First-principles data

[HSE06] copper indium gallium oxide Cu2InGaO4 (#164): formation energy = -1.27 eV/atom
[r2SCAN] CdSnGeAsP (P1): bulk modulus = 58 GPa
[PBEsol] Sc2GeN (#194), (20-21)-oriented surface: surface energy = 1.50 J/m2
[r2SCAN] titanium tantalum germanide Ti4TaGe3 (#140), (101)-oriented surface: work function = 3.89 eV
[a fit to the RPA's screening (on r2SCAN's bands)] PtGeS (#29): inverse range of the screening = 1.38 Å⁻¹
[r2SCAN+rVV10] Ba4Rh (Cmmm): surface energy of the lowest termination of the easiest face = 0.30 J/m², work function of the lowest termination of the easiest face = 2.43 eV
[G₀W₀@r2SCAN] Ba2MgB6O12 (#148): calculated band gap by G0W0 = 8.67 eV [experimental value: optical gap 6.97 eV (single crystal, UV transmission cut-off)]
[r2SCAN] intermetallic NiGaSn (#216): volume = 17.2 Å³/atom
[r2SCAN] calcium nickel iridium oxide Ca2NiIrO6 (#14): shear modulus = 70 GPa, Young's modulus = 182 GPa
[PBEsol] copper germanide Cu8Ge (#139), (301)-oriented surface: surface energy = 1.44 J/m2
[r2SCANh] barium copper telluride BaCuTe2 (#14): magnetic moment = 0.00 μB/atom
[G₀W₀@r2SCAN, with the vacuum from r2SCAN] magnesium cadmium sulfide Mg3CdS4 (#215), (110)-oriented surface: ionisation energy by G0W0 = 7.94 eV, electron affinity by G0W0 = 3.38 eV